First-principles data

PBE predicts that the HfO4Ti(100) surface (No. 119) (3.9-Å-thick slab) (remark: doubtful: it includes the strain energy of another functional's geometry) has a surface energy of 0.62 J/m2.
PBE gives neutral antisite Ti on the Nb sublattice in MoNbSi6Ti (No. 3) (36-atom cell, μ_i = μ_i(pure element)) (remark: doubtful: it includes the strain energy of another functional's geometry) a defect formation energy of -0.17 eV.
PBEsol gives a Zn-for-Al substitution (next to 6 Al, 2 Cu and 4 Ni) in Al2CuNi (No. 10) (1-in-16 replacement) a density of states within about 0.4 eV of the Fermi level of 0.365 states/eV per atom.
LDA predicts that the MnP-type AsCr(100) surface (5.6-Å-thick slab) (remark: doubtful: the cells may differ in a second way, such as a distortion that only some of them made, so their differences needn't come from the stated change) has a density of states within about 0.2 eV of the Fermi level of 0.891 states/eV per atom, a spin polarisation near the Fermi level of 31.58 % and a largest spin moment on one atom of 3.153 μB.
PBE0@PBE predicts that the B1 ClRb(001) surface (13.1-Å-thick slab) has an electron affinity of 0.65 eV. In experiments on ClRb (Fm-3m), the electron affinity is 0.5 eV (film, photoelectric yield with synchrotron radiation).
PBE gives a neutral W vacancy in HfW2NbO8 (P2/m) (24-atom cell, from the pure elements) (remark: doubtful: it includes the strain energy of another functional's geometry) a defect formation energy of 0.66 eV.
LDA gives neutral interstitial O in GeO8Si3 (No. 65) (24-atom cell, μ_i = μ_i(pure element)) (remark: doubtful: it includes the strain energy of another functional's geometry) a defect formation energy of 3.87 eV.
PBE gives an Al-for-Si substitution in Sb2SiZn (No. 160) (1-in-13 replacement) a density of states within about 0.4 eV of the Fermi level of 0.214 states/eV per atom.
PBE predicts that the NW(10-10) surface (No. 186) (10.1-Å-thick slab) has a surface energy of 1.04 J/m2.
PBE predicts that a Sb-for-Sn substitution (next to 1 Ge and 3 Si) in GeSi3Sn4 (No. 6) (doped with 25% antimony) has a density of states within about 0.4 eV of the Fermi level of 0.274 states/eV per atom.
r²SCAN+rVV10 predicts that the Ag(111) surface (9.6-Å-thick slab) has a work function of 4.49 eV. When it is measured, the work function is 4.5 eV (single crystal, (111) face, 298 K, UPS secondary electron cutoff).
PET-OMAD-S (machine-learned potential) predicts that the GePt2Si(010) surface (No. 26) (12.2-Å-thick slab) has a surface energy of 1.86 J/m2.
r2SCAN predicts that a neutral Nb-on-Pb antisite in Pb2AlNbO6 (Pm) (30-atom cell, from the pure elements) has a defect formation energy of 0.48 eV.
PBEsol gives the (010) surface of TiCrH (Amm2) (8.0 Å film) (remark: doubtful: it includes the strain energy of another functional's geometry) a surface energy of 2.34 J/m2.
MACE-MPA-0 (machine-learned potential) gives kieserite-type H2O5SeZn an energy of formation of -1.14 eV/atom. In the lab, it shows a formation enthalpy of -983.07 kJ/mol (298.15 K, solution calorimetry).
r²SCAN+rVV10 gives the (010) surface of Zr2NbCN2 (Imm2) (9.1 Å film) (remark: doubtful: it includes the strain energy of another functional's geometry) a surface energy of 1.83 J/m2.
PBE+D3(BJ) predicts that a sheet of TaNbO2S2 (Cm) (1 layer) has a mean distance to the nearest neighbour of 2.187 Å, a height between the outermost atoms of 3.410 Å, a lattice constant a of 3.170 Å and a lattice constant b of 5.299 Å.
WC gives a neutral O interstitial in Ga5N6Sc (No. 146) (24-atom cell, μ_i = μ_i(pure element)) (remark: doubtful: it includes the strain energy of another functional's geometry) a defect formation energy of 1.02 eV.
r²SCAN+D3(BJ) predicts that a neutral vacancy on the Si sublattice (site 2 of 2) in Ge2N8Si3Sn (No. 5) (simulation box of 28 atoms) has a net spin moment of the cell of 4 μB and a largest spin moment on one atom of 0.583 μB.
rev-vdW-DF2 gives a sheet of α-GeSe (Pnma) (3 layers) a cleavage energy of 0.47 J/m2.
PW91 gives a (100) film of ReCoB (about 8 Å thick) a density of states within about 0.2 eV of the Fermi level of 0.840 states/eV per atom.
LDA+U predicts that cubic perovskite O3SrZr has a shear modulus (Hill average) of 98.80 GPa, a Young's modulus (Hill average) of 249.8 GPa, an elastic constant C11 of 371.6 GPa, an elastic constant C12 of 78.73 GPa, an elastic constant C44 of 75.54 GPa and a Poisson's ratio (Hill average) of 0.264. In the lab, O3SrZr (Pnma) shows a Poisson's ratio of 0.25. In the lab, O3SrZr (perovskite, Pnma) shows a Young's modulus of 170 GPa.
GW (G0W0@PBE) gives sulvanite-type Cu3TaS4 (P-43m) a calculated band gap of 2.74 eV. As measured, it has an optical gap of 2.7 eV (at an unstated temperature, by optical absorption).
HSE06@PBE predicts that a nanosheet of gamma-InSe (No. 160) (1 layer thick) has a calculated band gap of 2.32 eV. Experimentally, InSe (R3m) has a band gap of 1.48 eV (nanostructure, 5 layers, 300 K, Photoluminescence).